First-principles data

formula	space group	theory	result	measured
K8SeS3	Pm-3m, cubic	GGA-PBE	modulus of rigidity (Hill average) 9.32 GPa; E_Hill 23.79 GPa; highest Γ-point phonon frequency of the simulation cell 169.6 cm⁻¹; formation energy referenced to the Fm-3m phases of K2Se and K2S 2.396 meV per atom; polycrystalline Poisson's ratio ν (Hill average) 0.276; longitudinal wave speed cL in a polycrystal 3.991 km s⁻¹	-
Bi2Sb4Te9	P-3m1, trigonal	PBE+D3(BJ)	modulus of rigidity (Hill average) 24.48 GPa; E_Hill 60.78 GPa; elastic modulus C11 77.51 GPa; elastic modulus C12 20.15 GPa; elastic modulus C13 27.70 GPa	-
SrPbNb2O6	Fm-3m, cubic	MACE-MPA-0 (machine-learned potential)	modulus of rigidity (Hill average) 56.56 GPa; E_Hill 152.8 GPa; highest Γ-point phonon frequency of the simulation cell 626.6 cm⁻¹; polycrystalline Poisson's ratio ν (Hill average) 0.351; longitudinal wave speed cL in a polycrystal 5.961 km s⁻¹; S-wave velocity of the polycrystalline material 2.857 km s⁻¹	-
Ba3Zn3AsPTeO14	P3, trigonal	MACE-MPA-0 (machine-learned potential)	modulus of rigidity (Hill average) 31.00 GPa; E_Hill 81.76 GPa; highest Γ-point phonon frequency of the simulation cell 1002 cm⁻¹; formation energy referenced to the P321 phases of Ba3Zn3P2TeO14 and Ba3Zn3As2TeO14 0.719 meV per atom; polycrystalline Poisson's ratio ν (Hill average) 0.319; longitudinal wave speed cL in a polycrystal 4.825 km s⁻¹	-
CdZn4S5	R3m, rhombohedral	Stillinger-Weber (force field)	modulus of rigidity (Hill average) 29.27 GPa; E_Hill 78.22 GPa; elastic modulus C11 121.5 GPa; elastic modulus C12 56.41 GPa; elastic modulus C13 58.28 GPa; elastic modulus C33 126.6 GPa	-
In2Ga4N3As3	Cm, monoclinic	PET-MAD-S 1.6 (machine-learned potential)	modulus of rigidity (Hill average) 29.10 GPa; E_Hill 75.91 GPa; polycrystalline Poisson's ratio ν (Hill average) 0.304	-
Lu2Si2O7	C2/m	GGA-PBEsol	modulus of rigidity (Hill average) 66.04 GPa; E_Hill 173.3 GPa	Young's modulus = 178 GPa
GdGaO3	R3c, rhombohedral	MACE-MPA-0+D3(BJ) (machine-learned potential)	modulus of rigidity (Hill average) 43.01 GPa; E_Hill 117.1 GPa; highest Γ-point phonon frequency of the simulation cell 706.9 cm⁻¹; polycrystalline Poisson's ratio ν (Hill average) 0.361; longitudinal wave speed cL in a polycrystal 4.941 km s⁻¹; S-wave velocity of the polycrystalline material 2.303 km s⁻¹	-